Simulation summary

Ga$_7$PAs$_6$ [R3]
functional: PET-MAD-S 1.6 (machine-learned potential)
volume: 22 Å³ per atom

GaAl$_2$B$_3$N$_6$ [Cm], +1.5% uniaxial strain along [010]
functional: vdW-DF-C09
mean electron effective mass: 0.56 electron masses

Ga3Al3As2Sb4 [Cm]
functional: PET-OMat-S (machine-learned potential)
shear modulus (Hill average): 30.35 GPa
Young's modulus (Hill average): 75.83 GPa
Poisson's ratio (Hill average): 0.249
Vickers hardness (empirical estimate): 4.582 GPa
longitudinal speed of sound in a polycrystal: 4.440 km/s
transverse speed of sound in a polycrystal: 2.565 km/s

TiNiGeSi [Pm]
functional: PET-OMat-S (machine-learned potential)
lowest optical phonon at the zone centre (negative if imaginary): 83.69 cm⁻¹

BiSbSeTe$_2$ [Cm]
functional: PET-MAD-S 1.6+D3(BJ) (machine-learned potential)
formation energy: -0.3 eV per atom

BiIn3O6 [R3]
functional: DFT-PBEsol
volume: 14 Å³ per atom

WTaS2Se2, sheet
functional: DFT-PBE
density of states within about 0.2 eV of the Fermi level: 0.535 states/eV per atom

Pt$_2$NiCu [P$\bar{6}$m2]
functional: DFT (LDA)
calculated band gap: 0.0 eV

BaCaZr$_2$O$_6$ [Pmm2]
functional: DFT-PBE
calculated band gap: 3.4 eV

ordered Cd$_{0.5}$Hg$_{0.5}$S [P3m1], +1.5% biaxial strain in the (0001) plane, other dimensions held
functional: DFT-PBEsol
remark: doubtful: the gap is so narrow that the bands may be crossed or inverted
calculated smallest direct gap: 0.122 eV

Li$_2$As$_3$ [C2/m]
functional: PBE+D3(BJ)
density: 3.712 g/cm³
mean distance to the nearest neighbour: 2.442 Å
lattice constant a: 6.139 Å
lattice constant b: 16.04 Å
lattice constant c: 4.736 Å
β of the conventional cell: 113.7 °

La$_2$Hf$_2$O$_5$Se$_2$ [I4/mmm], at 4 GPa
functional: DFT-PBEsol
hole mass (harmonic mean over directions): 0.502 m_e

ordered NiSi$_{0.5}$Ge$_{0.5}$ [Pmc2$_1$]
functional: DFT-PBEsol
density of states within about 0.2 eV of the Fermi level: 0.307 states/eV per atom

Li$_2$ClF [P4/mmm], +1.5% uniaxial strain along [100]
functional: GW (G0W0@PBE)
calculated smallest direct gap: 9.724 eV

Ge$_2$Si [Imm2]
functional: DFT-PBE
volume: 23 Å³ per atom

TaNb3Se8 [P2/m]
functional: PW91
calculated band gap: 0.0 eV

BaPbHf$_2$O$_6$ [P4/mmm], -0.8% biaxial strain in the (001) plane
functional: DFT-PBE
remark: doubtful
hole mass (harmonic mean over directions): 1.614 m_e

GaBNAs [Pmn2$_1$]
functional: DFT-PBEsol
volume: 13 Å³ per atom

alpha-cristobalite germania [P4$_1$2$_1$2], +1.2% biaxial strain in the (001) plane
functional: PBE+D3(BJ)
energy relative to the unstrained cell: 0.492 meV/atom
mean in-plane stress, positive in tension: 0.504 GPa

Mn6Co2CN [P4/mmm], on the lattice of Mn6Hg2CN
functional: DFT-PBE
mean distance to the nearest neighbour: 2.180 Å
mean distance from the Co site to its 12 nearest neighbours: 2.853 Å

ordered W$_{0.25}$Mo$_{0.75}$S$_2$ [Pmm2]
functional: DFT-PBE
remark: doubtful: it includes the strain energy of another functional's geometry
formation energy: -0.9 eV per atom

ordered Sn$_{0.125}$Si$_{0.875}$C [P3m1]
functional: DFT-PBE
formation energy: -0.1 eV per atom

In4NPSb2 [R3m]
functional: PET-OMat-S (machine-learned potential)
shear modulus (Hill average): 8.12 GPa
Young's modulus (Hill average): 22.96 GPa
elastic constant C11: 51.27 GPa
elastic constant C12: 43.41 GPa
elastic constant C13: 31.52 GPa
elastic constant C33: 93.00 GPa

Ni$_3$Sn$_2$Bi$_2$ [Cm], -1% uniaxial strain along [100]
functional: DFT-PBE
density of states within about 0.2 eV of the Fermi level: 0.511 states/eV per atom
energy relative to the unstrained cell: 0.698 meV/atom
uniaxial stress, positive in tension: -1.022 GPa

ordered LaCl$_{1.5}$Br$_{1.5}$ [Pm], +5.4% shear strain between [010] and [001]
functional: DFT-PBEsol
mean distance to the nearest neighbour: 2.928 Å
shortest distance from Br to its first shell of neighbours: 3.005 Å
longest distance from Br to its first shell of neighbours: 3.697 Å

ZnTe (zinc telluride) [P6$_3$mc]
functional: HSE06@PBE
calculated band gap: 2.3 eV
expt.: ZnTe (zincblende, F-43m): band gap = 2.3 eV

IrPd2NiGe2 [P-4m2], +2.4% uniaxial strain along [100]
functional: DFT-PBEsol
lattice constant c: 6.334 Å
density: 11.74 g/cm³
mean distance to the nearest neighbour: 2.415 Å
shortest distance from Ge to its first shell of neighbours: 2.407 Å
longest distance from Ge to its first shell of neighbours: 2.720 Å
mean transverse strain: -0.927 %

ordered Hf$_{0.25}$Zr$_{0.75}$O$_2$ [Amm2], at 5 GPa
functional: DFT-PBE
remark: doubtful
hole mass (harmonic mean over directions): 1.686 m_e

Mo (molybdenum)
functional: DFT-PBE
density of states within about 0.2 eV of the Fermi level: 0.633 states/eV per atom
mean Fermi velocity: 7.716 10⁵ m/s
Drude plasma energy (mean over directions): 8.536 eV
resistivity times mean free path, ρλ (mean over directions): 6.038 10⁻¹⁶ Ω m²
expt.: plasma energy = 7.46 eV (by Drude fit to optical constants); Mo (Im-3m): product of resistivity and mean free path = 7.7 10⁻¹⁶ Ω m² (film, 295 K, by Fuchs' model, Fuchs-Sondheimer fit of resistivity against thickness)

WMoS$_3$Se, sheet, -0.8% uniaxial strain in its plane, at right angles to a shortest lattice vector
functional: GFN1-xTB (tight binding)
remark: doubtful
hole mass (harmonic mean over directions): 1.577 m_e

BaSrZnO$_3$ [Imm2]
functional: DFT-PBE
remark: doubtful: it includes the strain energy of another functional's geometry
formation energy: -2.1 eV per atom

HfPtS$_2$Se$_2$ [P3m1]
functional: PBE+D3(BJ)
formation energy: -0.9 eV per atom